First-principles data

kotulskite (PdTe) [P6₃/mmc, hexagonal] by PET-OMat-S (machine-learned potential) → mean atomic volume 22 Å³/atom [measured: volume 21.17 Å³/atom (diffraction)]
Pd [Fm-3m], at 6 GPa by GGA-PBE → mean atomic volume 15 Å³/atom [measured: Pd (Fm-3m) at ambient pressure: volume 14.75 Å³/atom (diffraction)]
Nb₃CN [R3m, rhombohedral] by GGA-PBEsol → mean atomic volume 12 Å³/atom
ordered Ge₀.₂₅Si₀.₇₅O₂ [Cmmm, orthorhombic], -0.8% biaxial strain in the (001) plane by PET-OMAD-S+D3(BJ) (machine-learned potential) → mean atomic volume 8 Å³/atom
InBNSb [R3m, rhombohedral] by GGA-PBE → mean atomic volume 18 Å³/atom
Hf₃Zr₃Al₆C₁₀ [P3̄m1, trigonal], -1% uniaxial strain along [0001] by PET-OMAD-S (machine-learned potential) → mean atomic volume 12 Å³/atom
MnFe₆Co [P4/mmm, tetragonal], -1% biaxial strain in the (001) plane by PET-OMat-S (machine-learned potential) → mean atomic volume 11 Å³/atom
Ni₂Pt₂GeSi₃ [Pm, monoclinic] by RPBE → mean atomic volume 15 Å³/atom
ordered Ta₀.₅Nb₀.₅Co₂ [F4̄3m, cubic] by GGA-PBE → mean atomic volume 13 Å³/atom
CsSrI3 [Pm-3m] by GGA-PBE → mean atomic volume 54 Å³/atom
Co₂Ni₃Si₁₀ [Immm, orthorhombic], +1.5% uniaxial strain along [100] by GGA-PBEsol → mean atomic volume 13 Å³/atom
orthorhombic tridymite (SiO₂) [C222₁, orthorhombic], +1% biaxial strain in the (001) plane by Tersoff (force field) → mean atomic volume 16 Å³/atom [measured: unstrained SiO2 (C2221): volume 15.08 Å³/atom (diffraction)]
Nb₂AgCu₃ [P3m1, trigonal] by optB86b-vdW → mean atomic volume 15 Å³/atom
Al₃P₂As [Imm2, orthorhombic] by GFN1-xTB (tight binding) → mean atomic volume 21 Å³/atom
TiSiO4 [Cc] by rigid-ion Morse (force field) → mean atomic volume 21 Å³/atom
Ga₂AlSbAs₂ [P3m1, trigonal] by PET-MAD-S 1.6 (machine-learned potential) → mean atomic volume 25 Å³/atom
InN [P6̄m2, hexagonal] by GGA-PBEsol → mean atomic volume 13 Å³/atom [measured: InN (P63mc): volume 15.39 Å³/atom (diffraction)]
SnGeSi₂O₈ [P2/m, monoclinic], +2% uniaxial strain along [010] by GGA-PBE → mean atomic volume 10 Å³/atom
rock-salt YAs by LDA → mean atomic volume 23 Å³/atom [measured: volume 24.21 Å³/atom (diffraction)]
TiNb₄Ru₅ [P4/mmm, tetragonal] by PET-OMAD-S (machine-learned potential) → mean atomic volume 15 Å³/atom
Sc₅InN₆ [C2/m, monoclinic], +1% biaxial strain in the (100) plane by PET-OMat-S (machine-learned potential) → mean atomic volume 12 Å³/atom
AgI [F-43m] by GFN1-xTB (tight binding) → mean atomic volume 36 Å³/atom [measured: volume 34.31 Å³/atom (diffraction)]
PbMoO₅ [Amm2, orthorhombic] by GGA-PBE → mean atomic volume 16 Å³/atom
LiZnCrF₆ [P3̄1c, trigonal] by PBE+U → mean atomic volume 11 Å³/atom